Simulation summary

Crystal	Space group	System	Theory	Remark	Result	experiment
alpha-magnesium chloride	R-3m, #166	-1.2% (0001) biaxial strain	GW (G₀W₀@PBE)	-	computed E_g 8.31 eV	unstrained MgCl2 (R-3m): band gap = 7.5 eV (estimated from Cl K X-ray emission and absorption spectra)
Mg3Al2O6	R3m, #160	(0001) biaxial strain, ε_∥ = +1.6%, ε_⊥ = 0	DFT-PBEsol	-	computed E_g 3.39 eV	-
paraelectric SbSI	Pnma	-	rev-vdW-DF2	doubtful	hole conductivity effective mass (directional harmonic mean) 0.594 m_e	-
Ga4PAs2Sb	Pmm2	-	DFT-PBEsol	-	polycrystalline transverse sound velocity 2.837 km/s; θ_D from the mean sound velocity 328.0 K	-